{"formula": "CoSn", "sg": "P6/mmm", "case": "double counting: fixed, bands: r2scan, kelvin: 600", "xc": "r²SCAN+DMFT at 600 K with a fixed double counting, paramagnetic", "gap in the paramagnetic DMFT spectral function [eV]": 0.0, "m*/m_DFT from DMFT": 1.44, "linear specific-heat coefficient γ (DMFT, per f.u.) [mJ/(mol K²)]": 3.5, "largest long-time local moment (z component, paramagnetic DMFT) [Bohr magnetons]": 0.21, "maximum root-mean-square z component of the instantaneous local moment in DMFT [Bohr magnetons]": 1.39, "measured": "CoSn (P6/mmm): band gap = 0 eV (metallic, no gap)"}
{"formula": "Nb4Fe7Ge", "sg": "P-3m1", "case": "double counting: fixed, bands: pbesol, kelvin: 600", "xc": "PBEsol+DMFT at 600 K with a fixed double counting, paramagnetic", "gap in the paramagnetic DMFT spectral function [eV]": 0.0, "m*/m_DFT from DMFT": 2.12, "linear specific-heat coefficient γ (DMFT, per f.u.) [mJ/(mol K²)]": 122.2, "largest long-time local moment (z component, paramagnetic DMFT) [Bohr magnetons]": 0.99, "maximum root-mean-square z component of the instantaneous local moment in DMFT [Bohr magnetons]": 2.04}
{"formula": "Ti6Cr6SnGe5", "sg": "P-62m", "case": "double counting: fixed, bands: pbesol, kelvin: 600", "xc": "PBEsol+DMFT at 600 K with a fixed double counting, paramagnetic", "gap in the paramagnetic DMFT spectral function [eV]": 0.0, "m*/m_DFT from DMFT": 3.05, "linear specific-heat coefficient γ (DMFT, per f.u.) [mJ/(mol K²)]": 262.7, "DMFT persistent local moment [Bohr magnetons]": 1.87, "DMFT local moment μ_loc (instantaneous) [Bohr magnetons]": 2.73}
{"formula": "calcite-type VBO3", "sg": "R-3c", "case": "u: 4.1, double counting: following, bands: r2scan, kelvin: 600", "xc": "r²SCAN+DMFT at 600 K with U = 4.1 eV, paramagnetic", "gap in the paramagnetic DMFT spectral function [eV]": 1.2, "largest long-time local moment (z component, paramagnetic DMFT) [Bohr magnetons]": 1.98, "maximum root-mean-square z component of the instantaneous local moment in DMFT [Bohr magnetons]": 2.16}
{"formula": "Ta4Mo2Fe7", "sg": "R-3m", "case": "double counting: fixed, bands: pbesol, kelvin: 600", "xc": "PBEsol+DMFT at 600 K with a fixed double counting, paramagnetic", "gap in the paramagnetic DMFT spectral function [eV]": 0.0, "m*/m_DFT from DMFT": 1.86, "linear specific-heat coefficient γ (DMFT, per f.u.) [mJ/(mol K²)]": 101.4, "largest long-time local moment (z component, paramagnetic DMFT) [Bohr magnetons]": 0.81, "maximum root-mean-square z component of the instantaneous local moment in DMFT [Bohr magnetons]": 2.00}
{"formula": "VPd6Ag", "sg": "Fm-3m", "case": "double counting: fixed, bands: pbesol, kelvin: 600", "xc": "PBEsol+DMFT at 600 K with a fixed double counting, paramagnetic", "gap in the paramagnetic DMFT spectral function [eV]": 0.0, "m*/m_DFT from DMFT": 1.69, "linear specific-heat coefficient γ (DMFT, per f.u.) [mJ/(mol K²)]": 26.7, "largest long-time local moment (z component, paramagnetic DMFT) [Bohr magnetons]": 1.60, "maximum root-mean-square z component of the instantaneous local moment in DMFT [Bohr magnetons]": 2.42}
{"formula": "Ti2Fe3Al", "sg": "R-3m", "case": "double counting: fixed, bands: pbesol, kelvin: 600", "xc": "PBEsol+DMFT at 600 K with a fixed double counting, paramagnetic", "gap in the paramagnetic DMFT spectral function [eV]": 0.0, "m*/m_DFT from DMFT": 2.27, "linear specific-heat coefficient γ (DMFT, per f.u.) [mJ/(mol K²)]": 78.4, "largest long-time local moment (z component, paramagnetic DMFT) [Bohr magnetons]": 0.89, "maximum root-mean-square z component of the instantaneous local moment in DMFT [Bohr magnetons]": 1.93}
{"formula": "ZrNb3Fe8", "sg": "P-4m2", "case": "double counting: fixed, bands: r2scan, kelvin: 600", "xc": "r²SCAN+DMFT at 600 K with a fixed double counting, paramagnetic", "gap in the paramagnetic DMFT spectral function [eV]": 0.0}
{"formula": "TiAu4", "sg": "I4/m", "case": "double counting: fixed, bands: pbesol, kelvin: 600", "xc": "PBEsol+DMFT at 600 K with a fixed double counting, paramagnetic", "gap in the paramagnetic DMFT spectral function [eV]": 0.0, "m*/m_DFT from DMFT": 1.33, "linear specific-heat coefficient γ (DMFT, per f.u.) [mJ/(mol K²)]": 9.5, "largest long-time local moment (z component, paramagnetic DMFT) [Bohr magnetons]": 0.38, "maximum root-mean-square z component of the instantaneous local moment in DMFT [Bohr magnetons]": 1.69}
{"formula": "NaZr2TiSe6", "sg": "P-31m", "case": "u: 9.0, double counting: fixed, bands: pbesol, kelvin: 600", "xc": "PBEsol+DMFT at 600 K with U = 9 eV and a fixed double counting, paramagnetic", "gap in the paramagnetic DMFT spectral function [eV]": 0.0, "largest long-time local moment (z component, paramagnetic DMFT) [Bohr magnetons]": 0.84, "maximum root-mean-square z component of the instantaneous local moment in DMFT [Bohr magnetons]": 1.56}
{"formula": "Ga2TiS4", "sg": "P-3m1", "case": "j: 0.1, double counting: fixed, bands: pbesol, kelvin: 600", "xc": "PBEsol+DMFT at 600 K with J = 0.1 eV and a fixed double counting, paramagnetic", "gap in the paramagnetic DMFT spectral function [eV]": 0.0, "m*/m_DFT from DMFT": 1.48, "linear specific-heat coefficient γ (DMFT, per f.u.) [mJ/(mol K²)]": 9.7, "largest long-time local moment (z component, paramagnetic DMFT) [Bohr magnetons]": 0.36, "maximum root-mean-square z component of the instantaneous local moment in DMFT [Bohr magnetons]": 1.49}
{"formula": "TiTa2Nb2S8", "sg": "P-6m2", "case": "double counting: fixed, bands: pbesol, kelvin: 600", "xc": "PBEsol+DMFT at 600 K with a fixed double counting, paramagnetic", "gap in the paramagnetic DMFT spectral function [eV]": 0.0, "m*/m_DFT from DMFT": 1.75, "linear specific-heat coefficient γ (DMFT, per f.u.) [mJ/(mol K²)]": 20.3, "largest long-time local moment (z component, paramagnetic DMFT) [Bohr magnetons]": 0.64, "maximum root-mean-square z component of the instantaneous local moment in DMFT [Bohr magnetons]": 1.66}
{"formula": "TiMnFe4", "sg": "F-43m", "case": "double counting: fixed, bands: r2scan, kelvin: 600", "xc": "r²SCAN+DMFT at 600 K with a fixed double counting, paramagnetic", "gap in the paramagnetic DMFT spectral function [eV]": 0.0, "largest long-time local moment (z component, paramagnetic DMFT) [Bohr magnetons]": 3.41, "maximum root-mean-square z component of the instantaneous local moment in DMFT [Bohr magnetons]": 3.61}
{"formula": "Nb3Mn3AlSi2", "sg": "P-62m", "case": "double counting: fixed, bands: r2scan, kelvin: 600", "xc": "r²SCAN+DMFT at 600 K with a fixed double counting, paramagnetic", "gap in the paramagnetic DMFT spectral function [eV]": 0.0, "largest long-time local moment (z component, paramagnetic DMFT) [Bohr magnetons]": 1.04, "maximum root-mean-square z component of the instantaneous local moment in DMFT [Bohr magnetons]": 2.24}
{"formula": "Li2VN2", "sg": "P42/nmc", "case": "double counting: fixed, bands: pbesol, kelvin: 600", "xc": "PBEsol+DMFT at 600 K with a fixed double counting, paramagnetic", "gap in the paramagnetic DMFT spectral function [eV]": 0.0, "m*/m_DFT from DMFT": 1.69, "linear specific-heat coefficient γ (DMFT, per f.u.) [mJ/(mol K²)]": 19.7, "largest long-time local moment (z component, paramagnetic DMFT) [Bohr magnetons]": 0.54, "maximum root-mean-square z component of the instantaneous local moment in DMFT [Bohr magnetons]": 1.71}
{"formula": "Li3TiN2", "sg": "Ia-3", "case": "double counting: following, bands: pbesol, kelvin: 600", "xc": "PBEsol+DMFT at 600 K, paramagnetic", "gap in the paramagnetic DMFT spectral function [eV]": 0.0, "m*/m_DFT from DMFT": 1.20, "linear specific-heat coefficient γ (DMFT, per f.u.) [mJ/(mol K²)]": 7.4, "largest long-time local moment (z component, paramagnetic DMFT) [Bohr magnetons]": 0.20, "maximum root-mean-square z component of the instantaneous local moment in DMFT [Bohr magnetons]": 1.44}
{"formula": "HfCr2", "sg": "Fd-3m", "case": "double counting: fixed, bands: r2scan, kelvin: 600", "xc": "r²SCAN+DMFT at 600 K with a fixed double counting, paramagnetic", "gap in the paramagnetic DMFT spectral function [eV]": 0.0, "m*/m_DFT from DMFT": 1.18, "largest long-time local moment (z component, paramagnetic DMFT) [Bohr magnetons]": 0.08}
{"formula": "Ni2Pd7Sb", "sg": "P4/nmm", "case": "double counting: fixed, bands: r2scan, kelvin: 600", "xc": "r²SCAN+DMFT at 600 K with a fixed double counting, paramagnetic", "gap in the paramagnetic DMFT spectral function [eV]": 0.0, "largest long-time local moment (z component, paramagnetic DMFT) [Bohr magnetons]": 0.63, "maximum root-mean-square z component of the instantaneous local moment in DMFT [Bohr magnetons]": 1.06}
{"formula": "Li4Fe3CoAs4", "sg": "Pban", "xc": "r²SCAN+DMFT at 600 K with a fixed double counting, paramagnetic", "gap in the paramagnetic DMFT spectral function [eV]": 0.0, "maximum root-mean-square z component of the instantaneous local moment in DMFT [Bohr magnetons]": 2.05, "largest long-time local moment (z component, paramagnetic DMFT) [Bohr magnetons]": 0.90}
{"formula": "Mg2FeZnGe2", "sg": "P4/nmm", "case": "double counting: fixed, bands: r2scan, kelvin: 600", "xc": "r²SCAN+DMFT at 600 K with a fixed double counting, paramagnetic", "gap in the paramagnetic DMFT spectral function [eV]": 0.0, "largest long-time local moment (z component, paramagnetic DMFT) [Bohr magnetons]": 0.91, "maximum root-mean-square z component of the instantaneous local moment in DMFT [Bohr magnetons]": 1.98}
{"formula": "V5B6", "sg": "Cmmm", "xc": "r²SCAN+DMFT at 600 K with a fixed double counting, paramagnetic", "gap in the paramagnetic DMFT spectral function [eV]": 0.0, "m*/m_DFT from DMFT": 1.16, "linear specific-heat coefficient γ (DMFT, per f.u.) [mJ/(mol K²)]": 10.0, "DMFT local moment μ_loc (instantaneous) [Bohr magnetons]": 1.74, "DMFT persistent local moment [Bohr magnetons]": 0.10}
{"formula": "VPd2", "sg": "Immm", "case": "double counting: fixed, kelvin: 600", "xc": "PBEsol+DMFT at 600 K with a fixed double counting, paramagnetic", "gap in the paramagnetic DMFT spectral function [eV]": 0.0, "m*/m_DFT from DMFT": 1.50, "linear specific-heat coefficient γ (DMFT, per f.u.) [mJ/(mol K²)]": 9.2, "largest long-time local moment (z component, paramagnetic DMFT) [Bohr magnetons]": 0.70, "maximum root-mean-square z component of the instantaneous local moment in DMFT [Bohr magnetons]": 2.11}
{"formula": "MgVN2", "sg": "R-3m", "case": "double counting: following, bands: r2scan, kelvin: 600", "xc": "r²SCAN+DMFT at 600 K, paramagnetic", "gap in the paramagnetic DMFT spectral function [eV]": 0.0, "m*/m_DFT from DMFT": 1.41, "linear specific-heat coefficient γ (DMFT, per f.u.) [mJ/(mol K²)]": 8.5, "largest long-time local moment (z component, paramagnetic DMFT) [Bohr magnetons]": 0.33, "maximum root-mean-square z component of the instantaneous local moment in DMFT [Bohr magnetons]": 1.64}
{"formula": "Co2Te3", "sg": "P-31c", "case": "double counting: fixed, bands: pbesol, kelvin: 600", "xc": "PBEsol+DMFT at 600 K with a fixed double counting, paramagnetic", "gap in the paramagnetic DMFT spectral function [eV]": 0.0, "m*/m_DFT from DMFT": 1.53, "linear specific-heat coefficient γ (DMFT, per f.u.) [mJ/(mol K²)]": 14.0, "largest long-time local moment (z component, paramagnetic DMFT) [Bohr magnetons]": 0.61, "maximum root-mean-square z component of the instantaneous local moment in DMFT [Bohr magnetons]": 1.48}
{"formula": "LiBa4MnWTeO12", "sg": "P3m1", "case": "double counting: following, kelvin: 600", "xc": "PBEsol+DMFT at 600 K, paramagnetic", "gap in the paramagnetic DMFT spectral function [eV]": 1.3, "largest long-time local moment (z component, paramagnetic DMFT) [Bohr magnetons]": 4.79, "maximum root-mean-square z component of the instantaneous local moment in DMFT [Bohr magnetons]": 4.81}
{"formula": "Fe9Co4", "sg": "I4/m", "case": "double counting: fixed, bands: r2scan, kelvin: 600", "xc": "r²SCAN+DMFT at 600 K with a fixed double counting, paramagnetic", "gap in the paramagnetic DMFT spectral function [eV]": 0.0, "largest long-time local moment (z component, paramagnetic DMFT) [Bohr magnetons]": 2.29, "maximum root-mean-square z component of the instantaneous local moment in DMFT [Bohr magnetons]": 2.60}
{"formula": "LuFe4As2", "sg": "P42/mnm", "case": "double counting: fixed, bands: r2scan, kelvin: 600", "xc": "r²SCAN+DMFT at 600 K with a fixed double counting, paramagnetic", "gap in the paramagnetic DMFT spectral function [eV]": 0.0, "largest long-time local moment (z component, paramagnetic DMFT) [Bohr magnetons]": 1.08, "maximum root-mean-square z component of the instantaneous local moment in DMFT [Bohr magnetons]": 2.08}
{"formula": "LaMn2SiC", "sg": "Cmcm", "case": "double counting: fixed, bands: r2scan, kelvin: 600", "xc": "r²SCAN+DMFT at 600 K with a fixed double counting, paramagnetic", "gap in the paramagnetic DMFT spectral function [eV]": 0.0, "DMFT persistent local moment [Bohr magnetons]": 1.42}
{"formula": "Hf3Ti2Co2Pd13", "sg": "P4/mmm", "case": "double counting: fixed, bands: pbesol, kelvin: 600", "xc": "PBEsol+DMFT at 600 K with a fixed double counting, paramagnetic", "gap in the paramagnetic DMFT spectral function [eV]": 0.0, "m*/m_DFT from DMFT": 2.01, "linear specific-heat coefficient γ (DMFT, per f.u.) [mJ/(mol K²)]": 47.8, "largest long-time local moment (z component, paramagnetic DMFT) [Bohr magnetons]": 0.68, "maximum root-mean-square z component of the instantaneous local moment in DMFT [Bohr magnetons]": 1.61}
{"formula": "LiNiMnO4", "sg": "Imma", "case": "u: 13.0, double counting: following, bands: pbesol, kelvin: 600", "xc": "PBEsol+DMFT at 600 K with U = 13 eV, paramagnetic", "gap in the paramagnetic DMFT spectral function [eV]": 0.0, "largest long-time local moment (z component, paramagnetic DMFT) [Bohr magnetons]": 2.96, "maximum root-mean-square z component of the instantaneous local moment in DMFT [Bohr magnetons]": 3.15}
{"formula": "Sc3Co3GaGe2", "sg": "P-62m", "case": "double counting: fixed, bands: pbesol, kelvin: 600", "xc": "PBEsol+DMFT at 600 K with a fixed double counting, paramagnetic", "gap in the paramagnetic DMFT spectral function [eV]": 0.0, "m*/m_DFT from DMFT": 1.53, "linear specific-heat coefficient γ (DMFT, per f.u.) [mJ/(mol K²)]": 21.7, "largest long-time local moment (z component, paramagnetic DMFT) [Bohr magnetons]": 0.36, "maximum root-mean-square z component of the instantaneous local moment in DMFT [Bohr magnetons]": 1.50}
{"formula": "CaNi3GeO8", "sg": "R-3m", "case": "double counting: following, bands: pbesol, kelvin: 600", "xc": "PBEsol+DMFT at 600 K, paramagnetic", "gap in the paramagnetic DMFT spectral function [eV]": 0.0, "m*/m_DFT from DMFT": 2.11, "linear specific-heat coefficient γ (DMFT, per f.u.) [mJ/(mol K²)]": 67.2, "largest long-time local moment (z component, paramagnetic DMFT) [Bohr magnetons]": 0.70, "maximum root-mean-square z component of the instantaneous local moment in DMFT [Bohr magnetons]": 1.33}